Benchmark for ScVO2(SeO3)2 (P21/c)

Volume: calculated: r²SCAN+rVV10 13.14 Å³/atom; HSE06 hybrid DFT 14.91 Å³/atom; r2SCAN meta-GGA 13.58 Å³/atom | expt.: 13.42 Å³/atom (298 K, diffraction); 14.49 Å³/atom (298 K, diffraction)
Density: calculated: HSE06 hybrid DFT 3.54 g/cm³; r2SCAN meta-GGA 3.6 g/cm³; r²SCAN+rVV10 4.02 g/cm³ | expt.: 3.938 g/cm³ (α, calculated from X-ray cell)